Tl6TeO6 (space group R-3), (0001) surface, 11.2 Å film
functional: PBE
electron affinity: 2.56 eV

Mo2S2SeTe (space group P3m1, No. 156), P replacing Se (P_Se), 1 in 4
functional: PET-OMat-S+D3(BJ) (machine-learned potential)
substitution energy: 1.01 eV

PbWS4 (space group I4_1/a, No. 88), (001) slab, 15.5 Å film
functional: PBEsol
surface energy: 0.12 J/m2

VWN2 (space group Imm2), (100) surface, 8.5 Å film
functional: PBE
density of states within about 0.2 eV of the Fermi level: 0.438 states/eV per atom

GeSiO4 (space group Pmmm, No. 47), neutral Si antisite on the Ge site (Si_Ge) (site 2 of 2), 36-atom cell
functional: HSEsol
calculated widest gap near the Fermi level: 5.005 eV
calculated gap between filled and empty levels: 5.005 eV

Hg3S2Se (space group I-4m2)
functional: PBEsol
lattice constant a: 4.224 Å
lattice constant c: 17.87 Å
density: 7.757 g/cm³
mean distance to the nearest neighbour: 2.570 Å
shortest distance between two atoms: 2.555 Å

AlGaO3 (space group Cm)
functional: HSE06@PBE
calculated band gap: 5.06 eV
experiment: AlGaO3 (alloy, R-3c): band gap = 6.45 eV (film, XPS energy-loss onset)

NbS2 (space group R-3m), sheet, 1 layer
functional: LDA
density of states within about 0.2 eV of the Fermi level: 0.589 states/eV per atom

HfTiH4 (space group R-3m), Fe substituting for Ti, 1 in 4
functional: r2SCAN+rVV10
remark: doubtful: it includes the strain energy of another functional's geometry
substitution energy: 2.92 eV

Ge5Si3C4 (space group Pm)
functional: PBE
formation energy: 0.45 eV/atom

KO3Cl phase II (space group R3m), neutral Cl vacancy, 45-atom cell
functional: r2SCAN+D3(BJ)
net spin moment of the cell: 1 μB
largest spin moment on one atom: 0.299 μB

Y2Re4SiGeC2 (space group Amm2, No. 38)
functional: r2SCAN+rVV10
density of states within about 0.4 eV of the Fermi level: 0.497 states/eV per atom

HfC, (001)-oriented film, about 9 Å thick
functional: PBE
density of states within about 0.2 eV of the Fermi level: 0.153 states/eV per atom

chalcopyrite AgGaSe2 (space group I-42d), (110) surface, 6.4 Å film
functional: AM05
ionization energy: 5.72 eV

Ge2Si (space group Pm, No. 6), B replacing Si (B_Si) (site 2 of 4), 1 in 8
functional: r2SCAN
substitution energy: 0.83 eV

CsKBr2 (space group R-3m)
functional: PET-MAD-S 1.6+D3(BJ) (machine-learned potential)
elastic constant C44: 12.76 GPa

TiCrH (space group Amm2, No. 38)
functional: PBEsol
lowest optical phonon at the zone centre (negative if imaginary): 178.5 cm⁻¹

GeSi2N4 (space group Pm, No. 6), Al replacing Si (Al_Si) (site 1 of 4), 1 in 8
functional: HSE06
calculated widest gap near the Fermi level: 4.358 eV
calculated gap between filled and empty levels: 0.000 eV
largest spin moment on one atom: 0.263 μB

Sn2CGe (space group P-4m2, No. 115)
functional: PBEsol
density of states within about 0.4 eV of the Fermi level: 0.198 states/eV per atom

TiRuO4 (space group P-421m), neutral O interstitial, 24-atom cell, from the pure elements
functional: SevenNet-0 (machine-learned potential)
remark: doubtful
formation energy: 1.34 eV

Li4WO4 (space group I4/m, No. 87)
functional: PBE
lattice constant a: 7.792 Å
lattice constant c: 3.103 Å
density: 4.857 g/cm³
mean distance to the nearest neighbour: 1.921 Å
shortest distance between two atoms: 1.918 Å

Ga4Se3S (space group P3m1, No. 156), I replacing Se (I_Se) (site 2 of 3), 1 in 12
functional: PBE+D3(BJ)
remark: doubtful
net spin moment of the cell: 0.111 μB
largest spin moment on one atom: 0.005 μB

BiSbV2O8 (space group P422, No. 89)
functional: r2SCAN
volume: 12.2 Å³/atom

AuCu3O2 (space group R-3m, No. 166)
functional: PBEsol
volume: 13.6 Å³/atom

BiSb3S3Te3 (space group Cm, No. 8), two-dimensional (2D) nanosheet, 1 layer
functional: LDA
remark: doubtful
electron affinity: 5.06 eV

ReTe2 (space group Pa-3, No. 205)
functional: MACE-MPA-0 (machine-learned potential)
formation energy: 0.18 eV/atom

Ba2BiSbO4Cl2 (space group Amm2, No. 38)
functional: PBEsol
mean distance from Bi to its 4 nearest neighbours: 2.198 Å

BiSbI6 (space group R3, No. 146)
functional: PBE+D3(BJ)
mean electron effective mass: 0.50 m_e

Cd2MnS3 (space group P3m1)
functional: r2SCANh
remark: not the ground state
calculated widest gap near the Fermi level: 1.735 eV
calculated gap between filled and empty levels: 1.735 eV
largest spin moment on one atom: 4.490 μB

Sc4AlInN6 (space group C2/m, No. 12)
functional: LDA
remark: doubtful: it includes the strain energy of another functional's geometry
energy of mixing from Sc2AlN3 and Sc2InN3 in the Immm structure: 7.819 meV/atom

ZrMo2N3 (space group Cmc21)
functional: r2SCAN
lattice constant a: 2.972 Å
lattice constant b: 15.14 Å
lattice constant c: 5.757 Å
density: 8.335 g/cm³
mean distance to the nearest neighbour: 2.176 Å
mean distance from Mo to its 6 nearest neighbours: 2.226 Å

La4Al3FeO12 (space group Im-3m, No. 229)
functional: PBE
volume: 11.1 Å³/atom